Compound	Space group	System	lab value	Method	Remark	Result
Ba2CeCd2As4	R-3m	temperature: 600, bands: hse06, carriers: holes, doping: 19	-	strained cells' levels (r2SCAN, without spin-orbit coupling)	-	holes' deformation potential 2.5 eV
V13O16	I-43m	-	-	r2SCAN meta-GGA	-	lead of parallel spins over the best other order -222 meV per magnetic atom
CaGe5(P2Se6)3	Pc	-	-	HSE06 hybrid DFT	-	calculated band gap 2.3 eV
AgCuSiTe3	Cc	(001) surface	-	r2SCAN meta-GGA	may be polar	surface energy 0.4 J/m2
SiAs12O20	I-4	-	-	HSE06 hybrid DFT	-	net moment 0.0 μB/atom
cinnabar-type mercury(II) selenide	-	-	HgSe (F-43m): volume = 28.15 Å³/atom (diffraction)	r2SCAN+rVV10	-	volume 26 Å³/atom
Cu2BeRe6Te3S8	C2/c	-	-	r2SCAN meta-GGA	-	net moment 0.0 μB/atom
PbF2	Fm-3m	-	-	HSE06 hybrid DFT	-	assured complexity factor of the holes in HSE06 7.6; assured density-of-states mass of the holes in HSE06 14.82 mₑ; complexity factor of the electrons in HSE06 4.4; electron mass in HSE06, in the lightest direction 0.80 mₑ; electron mass in HSE06, in the heaviest direction 0.80 mₑ; assured complexity factor of the electrons in HSE06 4.4
YMgAu2	Fm-3m	(110) face	-	r2SCAN meta-GGA	-	work function 3.4 eV
ZrNb3In2C2	P3m1	(0001) face	-	r2SCAN meta-GGA	-	surface energy 1.9 J/m2
Cs2SnH6	Fm-3m	-	-	r2SCAN meta-GGA	-	energy of formation -0.1 eV/atom
Sc3IrO6	R-3	-	-	r2SCAN+rVV10	-	volume 12 Å³/atom
NiPdS3	P21/m	-	-	HSE06 hybrid DFT	-	calculated band gap 1.4 eV
Zn2Sc2O5	R3m	-	-	r2SCAN meta-GGA	-	lattice thermal conductivity in its best direction at 300 K by the Boltzmann equation in r2SCAN 11.86 W/(m K)
VRuIr6	Fm-3m	-	-	r2SCAN meta-GGA	-	shear modulus 239 GPa; Young's modulus 584 GPa
magnesium indate	Fd-3m	temperature: 300	-	Boltzmann equation in PET-MAD, on a structure that the potential relaxed and DFT didn't	-	mean lattice thermal conductivity at 300 K by the Boltzmann equation in a learned potential 24.57 W/(m K); lattice thermal conductivity in its best direction at 300 K by the Boltzmann equation in a learned potential 24.57 W/(m K); lattice thermal conductivity in its worst direction at 300 K by the Boltzmann equation in a learned potential 24.57 W/(m K); ratio of the best direction's lattice thermal conductivity to the worst's at 300 K by the Boltzmann equation in a learned potential 1.00; mean lattice thermal conductivity with one isotope of each element at 300 K by the Boltzmann equation in a learned potential 24.67 W/(m K); mean width of the phonons, as a share of their frequency, at 300 K by the Boltzmann equation in a learned potential 1.21 %
CsPbCu4Br7	F-43m	-	-	r2SCAN+rVV10	-	shear modulus 8 GPa; Young's modulus 22 GPa
trizinc diarsenide	I41/acd	temperature: 300, mass of: Zn, mass: 24.3	-	Boltzmann equation in PET-MAD, on a structure that the potential relaxed and DFT didn't, with Zn's mass set to 24.3	-	mean width of the phonons, as a share of their frequency, at 300 K by the Boltzmann equation in a learned potential, with one element's mass changed 19.01 %
LaAuO2	P63/mmc	-	-	r2SCAN meta-GGA	-	net moment 0.0 μB/atom
Ca8Pd	Fm-3m	-	-	r2SCAN, from the optical spectrum	-	plasma energy of the free electrons 3.44 eV
γ-elemental nitrogen	-	-	N2 (solid): density = 1.026 g/cm³ (solid)	rev-vdW-DF2	-	density 1.06 g/cm³; energy above competing phases -47 meV/atom
CsZnInTe3	C2/c	(001) surface	-	r2SCAN+rVV10	-	surface energy 0.2 J/m2
monoclinic yttrium orthoniobate	-	-	-	r2SCAN meta-GGA	-	electronic permittivity 4.47; lowest optical vibration at Γ 131 cm⁻¹; highest vibration at Γ, with the longitudinal shift 844 cm⁻¹; lowest polar vibration 148 cm⁻¹; static birefringence 1.80
Na2AgPS4	I-42m	-	-	r2SCAN meta-GGA	-	bulk modulus 33 GPa
Pb4TiGe3O12	R3m	-	-	r2SCAN meta-GGA	-	electronic permittivity by r2SCAN 5.58
TiGe3O8	Cmmm	temperature: 300	-	r2SCAN meta-GGA	-	lattice thermal conductivity along c at 300 K by the Boltzmann equation in r2SCAN 29.31 W/(m K)
MgPdF6	P-31c	-	-	r2SCAN with the gap of HSE06, with independent particles	-	film's extinction coefficient k at 193 nm 0.85; film's refractive index n at 193 nm 2.26
Cu6SnO8	Fm-3m	temperature: 300, grain: 50	-	r2SCAN+U	-	share of the heat-carrying phonons' scattering that is by four-phonon collisions at 300 K by the Boltzmann equation in r2SCAN+U 4.5 %; free path beyond which half of the heat is carried at 300 K by the Boltzmann equation in r2SCAN+U 88.3 nm; share of the lattice thermal conductivity in r2SCAN+U at 300 K that is left in grains of 50 nm 42 %
Cs4AgBr2Cl	P4/mmm	-	-	r2SCAN meta-GGA	-	net moment 0.0 μB/atom
Y3N2F2	Cmcm	-	-	r2SCAN+D4	-	bulk modulus 103 GPa
AlHfTe3	R-3	-	-	HSE06+D3	-	energy of formation -0.6 eV/atom
Ba5Ca3Hf8O24	Pmm2	temperature: 300	-	Boltzmann equation in PET-MAD, on a structure that the potential relaxed and DFT didn't	-	mean lattice thermal conductivity at 300 K by the Boltzmann equation in a learned potential 1.99 W/(m K); lattice thermal conductivity in its best direction at 300 K by the Boltzmann equation in a learned potential 2.11 W/(m K); lattice thermal conductivity in its worst direction at 300 K by the Boltzmann equation in a learned potential 1.87 W/(m K); ratio of the best direction's lattice thermal conductivity to the worst's at 300 K by the Boltzmann equation in a learned potential 1.13; mean lattice thermal conductivity with one isotope of each element at 300 K by the Boltzmann equation in a learned potential 1.99 W/(m K); mean width of the phonons, as a share of their frequency, at 300 K by the Boltzmann equation in a learned potential 4.75 %